crystal	space group	case	functional	remark	result	measured
MnFeNi6	P4/mmm	+1.6% uniaxial strain along [001]	DFT-PBE	-	lattice constant a 3.539 Å; lattice constant c 7.229 Å; density 8.489 g/cm³; mean distance to the nearest neighbour 2.503 Å; shortest distance from Ni to its first shell of neighbours 2.503 Å; longest distance from Ni to its first shell of neighbours 2.552 Å	-
Ba2TiSnO6	P4/mmm	-1% biaxial strain in the (001) plane	PET-OMAD-S (machine-learned potential)	-	energy relative to the unstrained cell 2.708 meV/atom; mean in-plane stress, positive in tension -3.337 GPa	-
ordered Sc0.25In0.5Ga0.25N	P3m1	-	rSCAN	-	calculated band gap 1.14 eV	-
monoclinic sodium hydroxide	-	+3% uniaxial strain along [010]	PET-OMAD-S (machine-learned potential)	-	volume 10.2 Å³ per atom	unstrained NaOH (P21/m): volume 10.98 Å³/atom (diffraction)
sodium oxide (Na2O)	Pn-3m	-	DFT-PBEsol	-	elastic constant C11 27.16 GPa; elastic constant C12 31.91 GPa; elastic constant C44 14.51 GPa	-
germanium selenide (GeSe)	-	freestanding sheet, +2.25% biaxial strain in its plane	DFT (LDA)	-	calculated band gap 0.52 eV	-
rutile tin dioxide	-	-0.75% uniaxial strain along [100]	PW91	-	volume 12.6 Å³ per atom	unstrained SnO2 (P42/mnm): volume 11.92 Å³/atom (diffraction)
TiMoN2	P-3m1	-	MACE-MPA-0 (machine-learned potential)	-	shear modulus (Hill average) 151.8 GPa; Young's modulus (Hill average) 396.7 GPa; elastic constant C11 552.4 GPa; elastic constant C12 230.3 GPa; elastic constant C13 221.4 GPa; elastic constant C33 622.4 GPa	-
Pb3S2Te	I4/mmm	-	r2SCAN+rVV10	-	calculated band gap 0.40 eV	-
PbTiS3	Pm-3m	-	DFT-r2SCAN	-	volume 21.6 Å³ per atom	-
CuPt-ordered In0.5Ga0.5Sb	-	-	DFT-PBEsol	-	energy relative to the R-3m structure -100.0 meV/atom	-
NaBiHf2O6	R3	-	DFT-PBEsol	-	calculated band gap 3.19 eV	-
lead bromide (PbBr2)	Cmce	+3% biaxial strain in the (001) plane	DFT (LDA)	-	volume 33.9 Å³ per atom	unstrained PbBr2 (Pnma): volume 30.34 Å³/atom (diffraction)
hafnium nitride (HfN)	P63/mmc	+1.6% uniaxial strain along [0001]	DFT-PBE	-	lattice constant a 3.141 Å; lattice constant c 5.526 Å; density 13.54 g/cm³; mean distance to the nearest neighbour 2.280 Å; shortest distance from Hf to its first shell of neighbours 2.280 Å; longest distance from Hf to its first shell of neighbours 2.280 Å	unstrained HfN (fcc, Fm-3m): density 13.94 g/cm³
sodium orthostannate (Na4SnO4)	P-1	-	DFT-PBE	-	volume 15.6 Å³ per atom	volume 15.05 Å³/atom (293 K, diffraction)
K2Sn2Se5	C2/c	+2% biaxial strain in the (010) plane, other dimensions held	PBE0@PBE	-	calculated band gap 2.19 eV	-
ordered NbAs0.25P0.75	Pmm2	-	SCAN	-	density of states within about 0.2 eV of the Fermi level 0.126 states/eV per atom	-
scandium aluminate (ScAlO3)	R3c	-	DFT-PBEsol	-	volume 9.7 Å³ per atom	ScAlO3 (Pnma): volume 9.30 Å³/atom (293 K, diffraction)
ordered MoSe0.5Te1.5	-	freestanding sheet, -1% uniaxial strain along a shortest lattice vector	DFT-HSE06	-	calculated smallest direct gap 1.680 eV	-
double perovskite cesium silver antimony chloride	-	-3% uniaxial strain along [001], other dimensions held	PBE0@PBE	-	calculated band gap 2.85 eV	-
TlScZr2O6	Amm2	-	MACE-MPA-0 (machine-learned potential)	-	shear modulus (Hill average) 16.67 GPa; Young's modulus (Hill average) 43.84 GPa	-
In2AlAs2Sb	P3m1	-	DFT-PBE	-	volume 29.7 Å³ per atom	-
WCrO6	P4/mmm	-	DFT-PBEsol	-	density 5.421 g/cm³; mean distance to the nearest neighbour 1.820 Å; lattice constant a 5.220 Å; lattice constant c 3.729 Å; mean distance from the Cr site to its 6 nearest neighbours 1.817 Å	-
Sc2MgHfO6	R-3	at 3 GPa	r2SCAN+rVV10	-	volume 11.7 Å³ per atom	-
Ti2W3CN4	P3m1	-0.5% biaxial strain in the (0001) plane	PET-MAD-S 1.6 (machine-learned potential)	-	energy relative to the unstrained cell 0.943 meV/atom; mean in-plane stress, positive in tension -3.012 GPa	-
potassium lutetium sulfide (KLuS2)	R-3m	-	DFT-PBEsol	-	lowest optical phonon at the zone centre (negative if imaginary) 99.75 cm⁻¹; mean electronic relative permittivity 5.151; long-wavelength refractive index (mean over directions) 2.269; birefringence (extraordinary less ordinary index) -0.316	-
TbInAs	P-6m2	-	DFT (LDA)	-	calculated band gap 0.00 eV	-
ordered Cd0.5Zn0.5S	P3m1	-	DFT-PBE	-	lowest optical phonon at the zone centre (negative if imaginary) 53.08 cm⁻¹; mean electronic relative permittivity 6.034	-
PbMgSSe	P-6m2	-	MS2	doubtful	mean electron effective mass 0.49 electron masses	-
aluminum nitride (AlN)	-	+1.6% uniaxial strain along [0001], other dimensions held	PBEsol+D3	-	hole mass (harmonic mean over directions) 0.669 m_e; energy relative to the unstrained cell 3.055 meV/atom; uniaxial stress, positive in tension 5.840 GPa	-
Ba3ZrTi2O9	Pmm2	+3.38% shear strain between [100] and [010]	rigid-ion Morse (force field)	doubtful	energy relative to the unstrained cell 5.308 meV/atom; shear stress 3.721 GPa	-
PbHgSSe	Pmm2	-	DFT-PBEsol	-	density 8.524 g/cm³; mean distance to the nearest neighbour 2.737 Å; lattice constant a 4.246 Å; lattice constant b 5.654 Å; lattice constant c 4.210 Å; mean distance from the Hg site to its 4 nearest neighbours 2.755 Å	-